DFT results

compound & space group & case & functional & remark & result & measured \\
\hline
MgPb2SnS4 & P2/m & +2.4% uniaxial strain along [100] & GGA-PBEsol & without LO-TO splitting & highest Γ-point phonon frequency 242 cm⁻¹ & - \\
tetragonal TiNbSi & I4/mmm & in the ZrTiSi lattice & r²SCAN & - & calculated VBM–CBM gap 0.00 eV & - \\
CdInAlTe4 & I-4 & - & r²SCAN & - & D$_{calc}$ 5.180 g/cc; average nearest-neighbor distance 2.693 Å; a-axis lattice constant 6.384 Å; unit-cell parameter c 12.03 Å; mean distance between the cadmium site and the 4 closest atoms 2.846 Å & - \\
Sr3CaCl8 & I4/mmm & - & HSE12s & - & calculated VBM–CBM gap 6.62 eV & - \\
Al2BP2As & P3m1 & -1% biaxial strain in the (10-10) plane & PET-MAD-S 1.6+D3(BJ) (machine-learned potential) & - & E$_{strained}$ − E$_{unstrained}$ 2.556 meV/atom; mean in-plane stress (negative in compression) -2.252 GPa & - \\
orthorhombic ordered Ba$_{0.5}$Sr$_{0.5}$CoGaSn$_2$ & Amm2 & in the BaSrPt$_2$Ga$_2$Sn$_4$ lattice & GGA-PBEsol & without LO-TO splitting & highest Γ-point phonon frequency 237 cm⁻¹ & - \\
rhombohedral HgMn$_3$S$_2$Se$_2$ & R3m & - & optB86b-vdW & not the ground state; doubtful: it includes the strain energy of another functional's geometry & formation energy from the elements -0.27 eV per atom & - \\
tetragonal AuNbTaHf & I4/mmm & - & r²SCAN & - & average volume per atom 18.5 Å3/atom & - \\
monoclinic Hg$_5$MgSSe$_5$ & Cm & - & r²SCAN & - & average volume per atom 26.8 Å3/atom & - \\
ZrV2NbN4 & P4/mmm & - & GGA-PBEsol & not the ground state & density of states within about 0.2 eV of the Fermi energy 0.737 states/eV per atom; spin polarisation near the Fermi level 17.91 %; polycrystalline shear modulus in the Voigt-Reuss-Hill approximation 154.4 GPa; Young's modulus (Voigt–Reuss–Hill average) 391.3 GPa; C$_{11}$ 491.3 GPa; C$_{12}$ 249.3 GPa & - \\
β-GaS & P63/mmc & -0.75% uniaxial strain along [0001] & r2SCAN+D3(BJ) & - & average volume per atom 21.3 Å3/atom & unstrained GaS (P63/mmc): volume 21.57 Å³/atom (diffraction) \\
triclinic ScNaGeBr$_3$Cl$_3$ & P1 & - & GGA-PBEsol & without LO-TO splitting & highest Γ-point phonon frequency 287 cm⁻¹ & - \\
Li2CdGeSe2Te2 & C2 & - & SevenNet-l3i5 (machine-learned potential) & - & polycrystalline shear modulus in the Voigt-Reuss-Hill approximation 10.50 GPa; Young's modulus (Voigt–Reuss–Hill average) 27.95 GPa; ν (Hill average) 0.331; polycrystalline longitudinal sound velocity 3.050 km s⁻¹; shear sound speed (polycrystalline) 1.534 km s⁻¹; Debye temperature (elastic) 167.7 K & - \\
Ga3BN4 & P-43m & - & DFT-LDA & doubtful: it includes the strain energy of another functional's geometry & mixing enthalpy with respect to F$\bar{4}$3m GaN and F$\bar{4}$3m BN 190.7 meV/atom & - \\
In3Al3N5Sb & Cm & - & r²SCAN & - & avg. distance from N to its 4 NNs 2.072 Å & - \\
CuAu-ordered GaAlN2 & P-4m2 & +2.25% shear strain between [100] and [001] & r2SCAN-L & - & calculated VBM–CBM gap 3.00 eV & - \\